* Al<sub>4</sub>Ba<sub>2</sub>CuIr [Amm2]: SOGGA electronic DOS in a window of about ±0.2 eV centered on the Fermi energy 0.562 states/eV per atom
* TiSi2-type Al<sub>2</sub>Ru, +3.6% [010] uniaxial strain: HSE06 lattice constant a 4.667 angstrom, b-axis lattice constant 8.253 angstrom, unit-cell edge length c 8.695 angstrom, D<sub>calc</sub> 6.151 g/cm³, ⟨d<sub>NN</sub>⟩ 2.552 angstrom, minimum first-shell distance around Ru 2.552 angstrom; vs observed: Al2Ru (Fddd): a = 4.715 Å (on the paper's own axes); unstrained Al2Ru (Fddd): density 6.206 g/cm³ (X-ray)
* CuF<sub>6</sub>Ta [P4<sub>2</sub>/mcm]: PET-MAD-S 1.6 (machine-learned potential) incompressibility 55 GPa
* C2H7ClN4O5 [P21/c], at 4 GPa: revTPSS calculated electronic band gap 5.07 eV
* AlGa<sub>5</sub>P<sub>4</sub>Sb<sub>2</sub> [Pmm2]: PET-OMat-S (machine-learned potential) Debye characteristic temperature from elastic data 346.4 K
* PtAl5 [P-3m1], on the lattice of NiAl5: rSCAN electronic DOS in a window of about ±0.2 eV centered on the Fermi energy 0.324 states/eV per atom
* CuFe<sub>3</sub> [Cmcm]: PBEsol Debye characteristic temperature from elastic data 356.7 K
* ordered MgS<sub>0.5</sub>Te<sub>0.5</sub> [R3m]: r2SCAN calculated min. direct gap 2.077 eV
* Ge2BiSbSe6 [Cm], on the lattice of Ge2BiSbTe6: HSE06 calculated min. direct gap 1.637 eV
* MnPt2Ni3 [Pmmm], at 4 GPa: PBEsol+DMFT maximum long-time d-shell magnetic moment in the paramagnetic phase 3.589 μB, largest instantaneous d-shell magnetic moment 3.745 μB
* PtS<sub>8</sub>SnTi<sub>2</sub> [P3m1]: rev-vdW-DF2 (remark: doubtful: the gap is so narrow that the bands may be crossed or inverted) calculated electronic band gap 0.08 eV
* HfMgPtZn [P4<sub>2</sub>/mmc], ε<sub>biax</sub> = +1.2% in the (001) plane: PBEsol average volume per atom 16.9 Å³ per atom
* Sb3Se2S2 [C2/m]: PBEsol average volume per atom 27.5 Å³ per atom
* AgSe<sub>3</sub>SrY [Cmcm], ε<sub>biax</sub> = +1% in the (100) plane: HSE06 calculated min. direct gap 2.435 eV
* AgGaOS [P2<sub>1</sub>/c]: HSE03 calculated min. direct gap 1.616 eV, median energy of optical transitions 6.561 eV
* manganese aluminum [Pm-3m], ε<sub>biax</sub> = +0.8% in the (001) plane: PBEsol+DMFT maximum long-time d-shell magnetic moment in the paramagnetic phase 1.941 μB, largest instantaneous d-shell magnetic moment 2.554 μB, quasi-particle mass in units of the bare band mass 4.335
* Ag<sub>4</sub>AuEr [F-43m]: PBEsol (remark: not the ground state; doubtful) D<sub>calc</sub> 11.72 g/cm³
* Cd<sub>2</sub>Hg<sub>3</sub>S<sub>3</sub>Se<sub>2</sub> [Imm2]: evGW@r2SCAN calculated electronic band gap 0.47 eV
* O<sub>8</sub>TiZn<sub>6</sub> [Fm-3m]: rigid-ion Morse (force field) incompressibility 154 GPa
* CaINSr [P-6m2]: PBEsol hole effective mass (harmonic mean over directions) 4.722 mₑ, Voigt–Reuss–Hill shear modulus 30.81 GPa, E<sub>VRH</sub> 76.93 GPa, relative energy E<sub>rel</sub> (reference: R-3m structure) -1.65 meV/atom, ν<sub>H</sub> 0.249
* SiTaTi [P4/nmm], same cell size and shape as ZrTiSi: PBEsol electronic DOS in a window of about ±0.2 eV centered on the Fermi energy 0.564 states/eV per atom
* Cl<sub>3</sub>CuLi<sub>2</sub> [I4/mmm]: HSE06 average volume per atom 16.9 Å³ per atom
* C<sub>11</sub>H<sub>15</sub>CuCl<sub>2</sub>N<sub>2</sub>O<sub>2</sub> [P1]: HSE06+D3(BJ) calculated min. direct gap 1.554 eV, hole effective mass (harmonic mean over directions) 3.556 mₑ
* CuMoNi<sub>2</sub> [P4/mmm]: PET-OMat-S (machine-learned potential) lowest q = 0 optical phonon frequency ν<sub>opt</sub> (minus sign if imaginary) 141.9 cm-1